First-principles data

r²SCAN gives a Br-on-Se substitution in Ag3NO3Se [R3c, #161] (1 in 4) a lattice constant a of 8.623 Å, a lattice constant c of 10.97 Å, a mean distance from the doped site to its 4 nearest neighbours of 1.899 Å and a change in volume per atom of -1.441 %.
r²SCAN predicts that a Se-on-P substitution in Ni8In2P [P4/mmm, #123] (1 in 4) has a lattice constant a of 3.679 Å, a lattice constant c of 10.10 Å, a mean distance from the doped site to its 8 nearest neighbours of 2.308 Å and a change in volume per atom of 1.002 %.
r²SCAN gives a W-on-Nb substitution (12-fold site) in Nb5Se4 [I4/m, #87] (1 in 15) a lattice constant a of 9.931 Å, a lattice constant c of 3.444 Å, a mean distance from the doped site to its 12 nearest neighbours of 2.857 Å and a change in volume per atom of -0.425 %.
r²SCAN gives a Na-on-K substitution in potassium trifluorostannate(II) [P21/m, #11] (1 in 6) a lattice constant a of 4.269 Å, a lattice constant b of 5.827 Å, a lattice constant c of 7.709 Å, a mean distance from the doped site to its 6 nearest neighbours of 2.442 Å and a change in volume per atom of -2.637 %.
r²SCAN predicts that a Ga-on-Al substitution (site 1 of 2) in In4Al2P5As [Pmm2, #25] (1 in 4) has a lattice constant a of 4.087 Å, a lattice constant b of 4.088 Å, a lattice constant c of 17.42 Å, a mean distance from the doped site to its 4 nearest neighbours of 2.416 Å and a change in volume per atom of 0.020 %.
r²SCAN gives a Cd-on-In substitution (next to 1 Ag, 6 In and 4 Ni) in Ni5AgIn9 [P31m, #157] (11.1% Cd) a lattice constant a of 7.642 Å, a lattice constant c of 5.406 Å, a mean distance from the doped site to its 11 nearest neighbours of 2.951 Å and a change in volume per atom of -0.271 %.
r²SCAN gives Ga3InAs3Sb [Cm, #8] a lattice constant a of 7.219 Å, a lattice constant b of 4.174 Å, a lattice constant c of 13.86 Å, a density of 5.415 g/cm³, a mean distance to the nearest neighbour of 2.489 Å and a mean distance from In to its 4 nearest neighbours of 2.653 Å.
r²SCAN gives La2FeAlO6 [R-3, #148] (remark: not the ground state) a lattice constant a of 5.489 Å and a lattice constant c of 13.28 Å.
r²SCAN gives an In-on-Ge substitution in GeSi5 [P2, #3] (1 in 8) a lattice constant a of 5.490 Å, a lattice constant b of 5.502 Å, a lattice constant c of 8.685 Å, a mean distance from the doped site to its 4 nearest neighbours of 2.530 Å and a change in volume per atom of 0.981 %.
GGA-PBEsol predicts that a Rh-on-Pt substitution in isoferroplatinum (FePt3) (1 in 24) (remark: not the ground state) has a lattice constant a of 3.853 Å, a mean distance from the doped site to its 12 nearest neighbours of 2.707 Å and a change in volume per atom of -0.357 %.
r²SCAN predicts that a P-on-Zn substitution in perovskite zinc metagermanate [Pnma, #62] (25% P) has a lattice constant a of 5.513 Å, a lattice constant b of 7.249 Å, a lattice constant c of 5.177 Å and a mean distance from the doped site to its 4 nearest neighbours of 1.913 Å.
r²SCAN predicts that Cs2InCrI6 [Fm-3m, #225] (remark: not the ground state) has a lattice constant a of 12.00 Å.
GGA-PBEsol gives CoNi3Al4 [C2/m] a lattice constant a of 5.688 Å, a lattice constant b of 11.50 Å and a lattice constant c of 2.844 Å.
r²SCAN predicts that BaRuIrAs2 [I-4m2, #119] has a lattice constant a of 4.118 Å, a lattice constant c of 12.73 Å, a density of 8.931 g/cm³, a mean distance to the nearest neighbour of 2.641 Å and a mean distance from Ru to its 4 nearest neighbours of 2.434 Å.
HSE06 gives Ga2Al2N3P [Cmm2, #35] a lattice constant a of 6.608 Å, a lattice constant b of 6.699 Å and a lattice constant c of 4.683 Å.
r²SCAN predicts that Cd substituting for Na in NaMgSb [P4/nmm] (6.25% Cd) has a lattice constant a of 4.643 Å, a lattice constant c of 7.601 Å, a mean distance from the doped site to its 13 nearest neighbours of 3.588 Å and a change in volume per atom of -0.420 %.
r²SCAN gives a Si-on-N substitution (site 1 of 3) in Mg3CrN4 [Pmn21, #31] (12.5% Si) a lattice constant a of 6.575 Å, a lattice constant b of 5.952 Å, a lattice constant c of 5.395 Å, a mean distance from the doped site to its nearest neighbour of 2.239 Å and a change in volume per atom of 10.18 %.
r²SCAN predicts that Ni substituting for Fe in La2FeIn8 [P4/mmm] (1 in 4) (remark: not the ground state) has a lattice constant a of 4.730 Å, a lattice constant c of 12.43 Å, a mean distance from the doped site to its 8 nearest neighbours of 2.751 Å and a change in volume per atom of -0.456 %.
r²SCAN gives Sr2ScSbO6 [C2/m, #12] a lattice constant a of 9.837 Å, a lattice constant b of 5.686 Å and a lattice constant c of 5.719 Å.
GGA-PBEsol predicts that an Al-on-Co substitution in LaCo2 [Fd-3m, #227] (1 in 16) has a lattice constant a of 7.192 Å, a mean distance from the doped site to its 6 nearest neighbours of 2.527 Å and a change in volume per atom of 1.925 %.
HSE06 predicts that As substituting for S (site 3 of 4) in RbSbS2 [P-1] (1 in 16) has a lattice constant a of 6.668 Å, a lattice constant b of 6.712 Å, a lattice constant c of 12.24 Å, a mean distance from the doped site to its nearest neighbour of 2.616 Å and a change in volume per atom of 2.592 %.
r²SCAN gives palladium diselenide [Pa-3, #205] a lattice constant a of 6.237 Å.
HSE06 gives lithium aluminum selenide [Pna21, #33] a lattice constant a of 6.859 Å, a lattice constant b of 8.281 Å, a lattice constant c of 6.557 Å, a density of 3.421 g/cm³, a mean distance to the nearest neighbour of 2.426 Å and a shortest distance between two atoms of 2.385 Å. When it is measured, a = 6.823, b = 8.266, c = 6.524 Å (single crystal, single-crystal X-ray diffraction, on the paper's own axes).
r²SCAN gives a Si-on-Ir substitution in tetragonal VIr (1 in 16) a lattice constant a of 2.715 Å, a lattice constant c of 3.686 Å, a mean distance from the doped site to its 12 nearest neighbours of 2.695 Å and a change in volume per atom of -0.379 %.